{"compound": "IrB3", "space_group": "P-6m2, No. 187", "method": "r2SCAN+D3(BJ)+SOC", "volume per atom [Å3/atom]": 8.4}
{"compound": "cubic perovskite cesium calcium hydride", "method": "DFT-LDA", "volume per atom [Å3/atom]": 17.9}
{"compound": "SrCa3Ru2Ga2", "space_group": "Cm, No. 8", "method": "PET-OMAD-S (machine-learned potential)", "volume per atom [Å3/atom]": 28.9}
{"compound": "UFeGa", "space_group": "P-62m, No. 189", "method": "PET-OMat-S (machine-learned potential)", "volume per atom [Å3/atom]": 16.4}
{"compound": "Cu2CdSiSe4", "space_group": "Aem2, No. 39", "method": "r²SCAN", "volume per atom [Å3/atom]": 22.8}
{"compound": "CoNi3Pt4Se16", "space_group": "P1", "method": "rVV10", "volume per atom [Å3/atom]": 20.4}
{"compound": "LuSeO3F", "space_group": "P2_1/m, No. 11", "method": "r2SCAN+rVV10", "volume per atom [Å3/atom]": 15.7}
{"compound": "Ba2ZrS2Te2", "space_group": "I4/mmm, No. 139", "method": "HSE", "volume per atom [Å3/atom]": 31.6}
{"compound": "Pd5AuAl6", "space_group": "P2/m, No. 10", "method": "r²SCAN", "volume per atom [Å3/atom]": 14.5}
{"compound": "KSnFBr2", "space_group": "P21/m", "method": "PET-MAD-S 1.6+D3(BJ) (machine-learned potential)", "volume per atom [Å3/atom]": 26.9}
{"compound": "Ni3GeSe4", "space_group": "Amm2", "method": "GGA-PBEsol", "volume per atom [Å3/atom]": 19.4}
{"compound": "K2LiSb", "space_group": "Cmcm, No. 63", "method": "r²SCAN", "volume per atom [Å3/atom]": 35.6}
{"compound": "Ta3Nb2Au", "space_group": "P4/mmm, No. 123", "method": "r2SCAN+SOC", "volume per atom [Å3/atom]": 17.8}
{"compound": "MgHfAs2", "space_group": "R-3m, No. 166", "method": "GGA-PBEsol", "volume per atom [Å3/atom]": 20.1}
{"compound": "Zn2Si", "space_group": "Fm-3m, No. 225", "method": "r²SCAN", "volume per atom [Å3/atom]": 16.6}
{"compound": "BaGe3", "space_group": "I4/mmm, No. 139", "method": "HSE", "volume per atom [Å3/atom]": 24.2}
{"compound": "La2Y2LuP5", "space_group": "C2/m, No. 12", "method": "MACE-MPA-0 (machine-learned potential)", "volume per atom [Å3/atom]": 24.4}
{"compound": "Mg4Se3O", "space_group": "Pm-3m, No. 221", "method": "vdW-DF2", "volume per atom [Å3/atom]": 19.4}
{"compound": "NbCoSi", "space_group": "R-3m, No. 166", "method": "r²SCAN", "volume per atom [Å3/atom]": 15.1}
{"compound": "CuNiZn2Ge", "space_group": "P2/m, No. 10", "method": "r²SCAN", "volume per atom [Å3/atom]": 13.9}
{"compound": "CoPd", "space_group": "P-6m2, No. 187", "method": "TPSS", "volume per atom [Å3/atom]": 13.0}
{"compound": "LaIn2BiSe4", "space_group": "P2/m, No. 10", "method": "GGA-PBEsol", "volume per atom [Å3/atom]": 29.1}
{"compound": "TiSnS2Se2", "space_group": "C2/m, No. 12", "method": "rev-vdW-DF2", "remark": "doubtful: it relaxed to a cell whose proportions differ from the given one's by over 8%", "volume per atom [Å3/atom]": 22.9}
{"compound": "Rb3KZn2Sn2", "space_group": "Pm", "method": "r²SCAN", "volume per atom [Å3/atom]": 38.5}
{"compound": "CuNiO2", "space_group": "C2/m, No. 12", "method": "MACE-MPA-0 (machine-learned potential)", "volume per atom [Å3/atom]": 10.0}
{"compound": "YPd2Au8", "space_group": "C2/m, No. 12", "method": "PET-OMAD-S (machine-learned potential)", "volume per atom [Å3/atom]": 17.1}
{"compound": "SrCaAuZn3", "space_group": "Cm, No. 8", "method": "PET-OMat-S (machine-learned potential)", "volume per atom [Å3/atom]": 23.1}
{"compound": "CaCu3SiGe3O12", "space_group": "R-3, No. 148", "method": "B3LYP", "volume per atom [Å3/atom]": 9.4}
{"compound": "TaV8Mo", "space_group": "C2/m, No. 12", "method": "HSE", "volume per atom [Å3/atom]": 13.8}
{"compound": "Sc4OsCl4", "space_group": "C2/c", "method": "r²SCAN", "volume per atom [Å3/atom]": 22.0}
{"compound": "Cs2LiAgBr2Cl2", "space_group": "Pmm2", "method": "GGA-PBEsol", "volume per atom [Å3/atom]": 31.1}
{"compound": "RuSn2", "space_group": "I4/mcm", "method": "r2SCAN+rVV10", "volume per atom [Å3/atom]": 19.3, "measured": "volume 19.37 Å³/atom (diffraction)"}